Simulation summary

With r2SCAN+rVV10, we obtain for orthorhombic Ag₂BaSiSe₄ in I222, orthorhombic a calculated E_g of 0.7 eV. Experimentally, Ag2BaSiSe4 (tetragonal, I-42m) has a band gap of 1.83 eV. With r2SCAN+rVV10, we obtain for rhombohedral RhY₃Te₄ in R3m, rhombohedral a K_0 of 35 GPa. Calculations on orthorhombic Li₂SO₄ in Cmcm, orthorhombic with DFT-PBE yield a volume of 10 Å³/atom. As measured, Li2SO4 (P21/c) has a volume of 11.70 Å³/atom (diffraction). Calculations on orthorhombic Li₂GeAs₂ in Ibam, orthorhombic with hybrid DFT (HSE06) yield a calculated lowest direct bandgap of 1.35 eV. Calculations on monoclinic SnAl₂O₅ in C2/c, monoclinic with DFT (r2SCAN) yield a volume of 10 Å³/atom. Calculations on triclinic VTl₂KO₄ in P1̄, triclinic with r2SCAN+rVV10 yield a K_0 of 21 GPa. With DFT (r2SCAN), we obtain for orthorhombic BeKF₃ in P2₁2₁2₁, orthorhombic a total magnetic moment per atom of 0.0 Bohr magnetons per atom. Calculations on monoclinic KTmS₂O₈ in C2/m, monoclinic with hybrid DFT (HSE06) (remark: 4f levels left out) yield a calculated E_g of 7.7 eV. With r2SCAN+rVV10, we obtain for MnNi in C2/m a maximum on-site magnetic moment of 3.37 μ_B, a μ_0M_s of 0.00 T, an unsigned degree of spin polarisation at E_F of 0.0 % and a lowest energy among non-FM spin configurations, referenced to FM of -233 meV per magnetic atom. With r2SCAN+U, we obtain for Li7V2O4F7 in C2 (remark: the magnetic order is undecided) a maximum on-site magnetic moment of 0.77 μ_B, a μ_0M_s of 0.12 T and a lowest energy among non-FM spin configurations, referenced to FM of 0.0 meV per magnetic atom. With DFT (r2SCAN), we obtain for orthorhombic SnHfGd in Pnma, orthorhombic a G of 43 GPa and a Young's modulus of 109 GPa. With DFT (r2SCAN), we obtain for AcSbO in P4/nmm (no spin) a calculated density of 8.47 g/cm3, a cohesive energy of the solid of 5.09 eV atom⁻¹ and a D(E_F) of 0.088 per eV per atom. With DFT (r2SCAN), we obtain for monoclinic LiRb₃S₂ in P2₁/m, monoclinic a ΔE_f of -1.3 eV atom⁻¹. With r2SCAN+U, we obtain for rhombohedral NiAgAsO₄ in R3̄, rhombohedral a volume of 14 Å³/atom. Calculations on KAg3TiS4 in P-43m with r2SCAN+rVV10 yield a volume of 25 Å³/atom. With DFT-PBE, we obtain for KPdBi2 in P4/nmm a total magnetic moment per atom of 0.0 Bohr magnetons per atom. With r2SCAN+rVV10, we obtain for triclinic TlC₄Cl in P1, triclinic a ΔE_f of -0.3 eV atom⁻¹. With r2SCAN+U, we obtain for triclinic Ni₂Mg₅O₈ in P1̄, triclinic a calculated lowest direct bandgap of 0.64 eV. Calculations on orthorhombic NiMn₂Si₆ in Cmmm, orthorhombic (spin polarization neglected) with DFT (r2SCAN) yield a ΔE_f of -0.2 eV atom⁻¹. With DFT-PBE, we obtain for hexagonal CuMn in P6₃/mmc, hexagonal a ΔE_f of 0.2 eV atom⁻¹. Calculations on Li2CaSiO4 in I-42m with r2SCANh yield a ΔE_f of -2.9 eV atom⁻¹. Calculations on orthorhombic InTlCl₂ in Pnma, orthorhombic (gap: HSE06, wavelength: 450, thickness: 500) with r2SCAN+rVV10 with independent particles and HSE06's gap, at long wavelengths yield an index of refraction n(λ → ∞) at the independent-particle level of 2.35 and an IPA birefringence Δn(0) in the static limit of 0.188. Calculations on tetragonal BiY₃O₄I₄ in P4mm, tetragonal with r2SCAN+rVV10 yield a calculated lowest direct bandgap of 3.20 eV. Calculations on triclinic ZrPbF₈ in P1̄, triclinic with r2SCAN+rVV10 yield a calculated lowest direct bandgap of 3.24 eV.